Simulation summary

crystal  space group  case  functional  remark  result  measured
GdNiO2  P21/m  -  r2SCAN meta-GGA  the magnetic order is undecided  magnetic moment 1.5 μB/atom  -
orthorhombic TiTa3C4  Cmmm, orthorhombic  -  r2SCAN meta-GGA  -  formation energy -0.8 eV/atom  -
Ca2BiO2(AsO4)  Cmc21  -  r2SCAN, with faces that a learned potential relaxed and DFT didn't  -  formation energy of a 5 nm particle, from slabs that a learned potential relaxed and DFT didn't -2.203 eV per atom  -
tetragonal Mn3Co4Ge  I4/mmm, tetragonal  -  r2SCAN meta-GGA  -  elongation of the equilibrium shape 1; flatness of the equilibrium shape 1.03; share of the equilibrium shape on its main form of face 20 %; mean surface energy of the equilibrium shape 2.21 J/m²; formation energy of a 5 nm particle 0.003 eV per atom; sphericity of the equilibrium shape 0.96  -
orthorhombic Rb2TiO3  Cmcm, orthorhombic  no spin  r2SCAN+rVV10  -  density 4.31 g/cm³; cohesive energy 5.19 eV/atom  -
orthorhombic Sr2Bi2Se5  Pnma, orthorhombic  -  r2SCAN+rVV10  -  volume 29 Å³/atom  -
triclinic Pd13Sn2  P-1, triclinic  (02-3) face  RPBE  -  work function 4.8 eV  -
monoclinic Na7LiSr8Mn8H48  Cm, monoclinic  (1-10) face  r2SCAN meta-GGA  may be polar  surface energy 0.4 J/m2  -
orthorhombic TaSe5  Cmcm, orthorhombic  no spin  r2SCAN+D4  -  computed band gap 0.0 eV  -
tetragonal BaCdPF  P4/nmm, tetragonal  -  DD-RSH-CAM with spin-orbit coupling  -  computed excess of the least direct gap over the band gap by DD-RSH-CAM 0.00 eV  -
orthorhombic Zn2SiO4  Pbca, orthorhombic  B replacing Si (B(Si))  the study of a defect (r2SCAN, against HSE06's band edges)  -  defect's formation energy in mid-gap, under the growth that favours it 1.49 eV  -
CdI2-type RhTe2  -  -  vdW-DF-cx  -  exfoliation energy 50.9 meV/Å²  -
post-perovskite CaRhO3  -  -  r2SCAN meta-GGA  -  formation energy -1.9 eV/atom  -
Ta3S4  P63/m  -  r2SCAN+rVV10  -  elongation of the equilibrium shape 1.21; flatness of the equilibrium shape 1; share of the equilibrium shape on its main form of face 45 %; mean surface energy of the equilibrium shape 1.085 J/m²; formation energy of a 5 nm particle -0.992 eV per atom; sphericity of the equilibrium shape 0.95  -
orthorhombic YFe6Ga6  Immm, orthorhombic  (101) face  r2SCAN meta-GGA  -  surface energy 1.6 J/m2  -
triclinic Co2Sn13  P-1, triclinic  -  r2SCAN meta-GGA  -  formation energy 0.1 eV/atom  -
Ta2N  P-31m  -  r2SCAN meta-GGA  -  density 15.67 g/cm³; cohesive energy 7.94 eV/atom; states at Fermi level 0.293 per eV per atom  Ta2N (P63/mmc): cohesive energy 7.98 eV per atom (atomization enthalpy at 298 K, thermochemical cycle); Ta2N (hexagonal): density 15.86 g/cm³
tetragonal Sc5SiS4  I4/m, tetragonal  -  r2SCAN+rVV10  -  volume 18 Å³/atom  -
orthorhombic V4SiC2  Cmcm, orthorhombic  -  GGA-PBEsol  -  formation energy -0.6 eV/atom  -
tetragonal Ga2SnS  I-42d, tetragonal  (110) face  r2SCAN meta-GGA  -  ionization potential 4.8 eV  -
2H-ZnS  -  -  r2SCAN meta-GGA  -  bulk modulus 78 GPa  bulk modulus 76.4 GPa (single crystal)
orthorhombic NaNdTi2O6  Pmn2_1, orthorhombic  -  HSE06+D3  -  volume 11 Å³/atom  -
orthorhombic RbGd2Se6  Immm, orthorhombic  -  r2SCAN meta-GGA  the magnetic order is undecided  largest atomic moment 6.99 μB; magnetisation 0.60 T; size of the spin polarisation at Fermi level 0.00 %; lead of parallel spins over the best other order 0.0 meV per magnetic atom  -
tetragonal Cd3BeSe4  I-42m, tetragonal  -  r2SCAN+rVV10, without spin-orbit coupling, at 300 K  -  density-of-states mass of the electrons 0.14 mₑ; density-of-states mass of the holes 1.38 mₑ  -
monoclinic La2Pt4B  P2_1/m, monoclinic  (100) face  GGA-PBEsol  -  work function 3.6 eV  -
Sr24CrHf5O36  P-3  -  r2SCAN0  -  density 5.97 g/cm³; energy above competing phases 69 meV/atom  -
Sr5YO6  C2/m  -  r2SCAN meta-GGA  -  volume 16 Å³/atom  -
orthorhombic Sc9Te2  Cmc2_1, orthorhombic  -  r2SCAN+rVV10  -  magnetic moment 0.0 μB/atom  -
tetragonal CuIn3Sb2Te2  P-4m2, tetragonal  -  GGA-PBEsol  -  density 5.87 g/cm³; energy above competing phases 26 meV/atom; states at Fermi level 0.00 per eV per atom  -
Sr2MnTiO5  Ima2  -  r2SCAN+U  -  largest atomic moment 3.93 μB; magnetisation 0.00 T; lead of parallel spins over the best other order -40 meV per magnetic atom  -
hexagonal Hf3Al  P6_3/mmc, hexagonal  -  r2SCAN+rVV10  -  volume 20 Å³/atom  -
Sc3Fe8Al  R3m  -  r2SCAN meta-GGA  the magnetic order is undecided  largest atomic moment 2.59 μB; magnetisation 0.00 T; size of the spin polarisation at Fermi level 0.00 %; lead of parallel spins over the best other order -1 meV per magnetic atom  -